the (010) orthorhombic BiFrPb surface (Imm2, no. 44) (14.3 Å film) was studied in DFT-PBEsol, where its computed band gap equals 0.29 eV. Within HSE12, cubic ordered LaIn<sub>0.5</sub>Ga<sub>0.5</sub> (Fm-3m, no. 225) is found to have a computed band gap of 0.00 eV. Within HISS, the (0001) surface of Pd2Sn3 (P63/mmc) (19.5 Å film) is found to have a computed band gap of 0.00 eV. Within DFT-HSE06, tetragonal HfZn<sub>8</sub> (I4/mmm, no. 139) is found to have a computed band gap of 0.00 eV. the (11-20) rhombohedral ordered MgSe<sub>0.5</sub>Te<sub>0.5</sub> surface (R-3m, no. 166) (8.0 Å film) was studied in DFT-r2SCAN, where its computed band gap equals 1.73 eV. the (11-20) rhombohedral MgPb<sub>3</sub>S<sub>4</sub> surface (R-3m, no. 166) (8.1 Å film) was studied in DFT-r2SCAN, where its computed band gap equals 2.05 eV. Within HISS+SOC, the (11-20) hexagonal AuC<sub>2</sub>Li surface (P-6m2, no. 187) (16.9 Å film) is found to have a computed band gap of 2.13 eV. Within DFT-HSE06, the (001) surface of PbVO3Cl (Pnma) (7.1 Å film) is found to have a computed band gap of 3.75 eV. Measurements on bulk PbVO3Cl (Pnma) find a band gap of 2.25 eV (powder, diffuse reflectance).